[PBEsol] cubic Mo3TiN4 (#221) (remark: without LO-TO splitting): ω_max(Γ) = 456 cm-1
[PET-OMAD-S (machine-learned potential)] half-Heusler TiCoSb (F-43m), at 2 GPa (remark: without LO-TO splitting): ω_max(Γ) = 255 cm-1; vs lab value: TiCoSb (half-Heusler, F-43m) at ambient pressure: highest zone-centre phonon 264 cm⁻¹ (300 K, Raman spectroscopy)
[PBE] 3C-carborundum, +1% biaxial strain parallel to (110): calculated band gap Eg = 1.29 eV; vs lab value: unstrained SiC (β (cubic, 3C), F-43m): band gap 2.3 eV
[MS2] rock-salt SrSe (Fm-3m), -0.75% uniaxial strain along [001]: average volume per atom = 30.6 Å³/atom; vs lab value: unstrained SrSe (Fm-3m): volume 30.23 Å³/atom (diffraction)
[PET-OMat-S (machine-learned potential)] HfSiC2 (P3m1), +3% uniaxial strain along [1-100]: lattice thermal conductivity at 300 K, averaged over x, y and z = 23.34 W/m·K, κL perpendicular to c at 300 K = 27.52 W/m·K, c-axis κ_lat at 300 K = 14.98 W/m·K, isotopically pure lattice thermal conductivity κ_pure at 300 K, averaged over x, y and z = 23.71 W/m·K
[PBE] Mo (molybdenum): DOS near EF (about ±0.4 eV) = 0.663 states/eV per atom, direction-averaged Drude plasma frequency = 8.531 eV, direction-averaged ρλ = 6.105 10⁻¹⁶ Ω m²; vs lab value: plasma energy 7.5 eV; Mo (Im-3m): product of resistivity and mean free path 7.7 10⁻¹⁶ Ω m² (film, 295 K, by Fuchs' model, Fuchs-Sondheimer fit of resistivity against thickness)
[LDA] orthorhombic Al3P2N (#44): average volume per atom = 16.1 Å³/atom
[LDA (VWN)] wurtzite BeSe (P63mc): electron effective mass m* = 0.39 m₀
[GW (G0W0@PBE)] rutile-type silicon(IV) oxide: calculated band gap Eg = 8.37 eV; vs lab value: optical gap 8.75 eV (single crystal, 290 K, optical absorption threshold)
[r²SCAN] AlB2-type yttrium diboride, under uniaxial strain of +2% in the [11-20] direction: electrical resistivity at 300 K = 15.7 uOhm cm; vs lab value: unstrained YB2 (P6/mmm): resistivity 39 μΩ cm (298 K)
[PBEsol] baddeleyite (zirconium(IV) oxide), P = 12 GPa: average volume per atom = 10.8 Å³/atom; vs lab value: ZrO2 (P21/c) at ambient pressure: volume 11.88 Å³/atom (diffraction)
[PBEsol] cubic Ti3AlC (#221): average volume per atom = 14.2 Å³/atom
[PBEsol] tetragonal GaBP2 (#115): Debye temperature from elastic wave velocities = 619.1 K
[PBEsol] rocksalt columbium carbide (#225), +3% biaxial strain parallel to (001): ρ = 7.527 g/cm3, average nearest-neighbor distance = 2.204 Å, shortest Nb–neighbor distance in the first coordination shell = 2.204 Å, largest Nb–ligand distance in the first coordination shell = 2.292 Å, relative change in the (001) interplanar spacing = -0.947 %; vs lab value: unstrained NbC (NaCl type, Fm-3m): density 7.85 g/cm³ (X-ray density)
[PBEsol] wurtzite CdSe (P63mc): G_VRH = 14.82 GPa, Hill-averaged Young's modulus = 40.60 GPa, c11 = 72.99 GPa, c12 = 44.53 GPa, c13 = 38.00 GPa; vs lab value: shear modulus 15.3 GPa, Young's modulus 50 GPa, C11 70.46 GPa (hexagonal, single crystal, 298 K), C12 46.1 GPa (wurtzite), C13 38.9 GPa
[PBEsol] hexagonal CaIn2 (#194): ρλ along the c-axis = 93.57 10⁻¹⁶ Ω m²